Task: estimate the HSE06 result for Ba3CaP2Br2 [Cm].
Answer: calculated band gap 2.03 eV

Q: What does HSE06 give for 2H-tungsten telluride?
A: The calculated band gap is 1.27 eV.
As measured, WTe2 (1T' monolayer, Pmn21) has a band gap of 0.06 eV (monolayer, film, ARPES).

Q: What does HSE06 give for TiTe3O8 [Ia-3] (no spin)?
A: The calculated band gap is 4.19 eV.

Q: What does HSE06 give for LiTl3O2 [#12]?
A: The calculated band gap is 1.40 eV.

Task: estimate the GW (G0W0 from r²SCAN) result for LaZn2PN4 [#121] (start: r²SCAN).
Answer: calculated band gap 3.51 eV

Q: What does HSE06 give for rock-salt lead(II) telluride [#225]?
A: The calculated band gap is 1.19 eV.
As measured, it has a band gap of 0.29 eV (cubic, 300 K).

Task: estimate the HSE06 result for MgZnSnO4 [Imma].
Answer: calculated band gap 3.98 eV

Task: estimate the r2SCAN result for τ-boride U2Co21B6.
Answer: calculated band gap 0.00 eV

Q: What does DD-RSH-CAM with spin-orbit coupling give for Al16C8TeS7 [#82]?
A: The calculated band gap is 2.25 eV.

Task: estimate the HSE06 result for tin sesquioxide [#14].
Answer: calculated band gap 2.48 eV

Task: estimate the HSE06 result for Ca26MnF54 [Fm-3m].
Answer: calculated band gap 7.33 eV

Task: estimate the PBE0 result for BeTiF6 [#225] (NSP calculation).
Answer: calculated band gap 7.30 eV

Q: What does G0W0 with spin-orbit coupling give for actinium oxychloride [#129]?
A: The calculated band gap is 6.38 eV.

Q: What does r2SCAN give for Ti2NbTl [Cmcm]?
A: The calculated band gap is 0.00 eV.

Q: What does HSE06 give for LaNb7O12 [#14]?
A: The calculated band gap is 1.24 eV.

Task: estimate the evGW0 result for MgZn3Se4 [P-43m].
Answer: calculated band gap 3.23 eV

Task: estimate the HSE06 result for Na3ReN3 [#14].
Answer: calculated band gap 2.71 eV

Q: What does r²SCAN+U give for perovskite GdTiO3?
A: The calculated band gap is 1.10 eV.

Task: estimate the r2SCAN result for ordered In0.5Ga1.5O3 [#2].
Answer: calculated band gap 2.64 eV
In the lab, In0.5Ga1.5O3 (alloy) shows a band gap of 4.55 eV (PLD film).

Task: estimate the r²SCAN+rVV10 result for Rh7Bi4S4 [C2/m].
Answer: calculated band gap 0.00 eV

Q: What does HSE06 give for K2ZnTe2 [Ibam]?
A: The calculated band gap is 2.89 eV.
In the lab, K2ZnTe2 (Ibam) shows a band gap of 3.0 eV (powder, optical).

Task: estimate the r2SCAN result for ordered Mg0.5Cd0.5O [#156].
Answer: calculated band gap 1.28 eV

Q: What does evGW0 give for Cd2Si2AsP3 [#5]?
A: The calculated band gap is 2.09 eV.

Q: What does r2SCAN give for Ti5NbC5 [#12]?
A: The calculated band gap is 0.00 eV.

Q: What does r²SCANh give for InSbTe3 [#160]?
A: The calculated band gap is 0.57 eV.

Q: What does r2SCAN give for κ-gallium(III) oxide [#33]?
A: The calculated band gap is 3.16 eV.
In experiments on it, the band gap is 4.9 eV (κ).

Q: What does HSE06 give for LaTe3 [Cmcm]?
A: The calculated band gap is 0.00 eV.
Experimentally, it has a band gap of 0 eV (a metal, no gap).

Q: What does HSE06 give for Hg11Cd12FeO24 [#12]?
A: The calculated band gap is 1.90 eV.

Task: estimate the HSE06 result for lithium diphosphate [#2].
Answer: calculated band gap 7.69 eV

Task: estimate the HSE06 result for InMo3Se3 [#176].
Answer: calculated band gap 0.00 eV
Measurements on it find a band gap of 0 eV (a metal, no gap).

Task: estimate the GW (G0W0 from r²SCAN) result for Ca27(SeO)(O2)26 [#107] (start: r²SCAN).
Answer: calculated band gap 4.87 eV

Q: What does HSE06 give for BaMg2Ga2N4 [#83]?
A: The calculated band gap is 2.89 eV.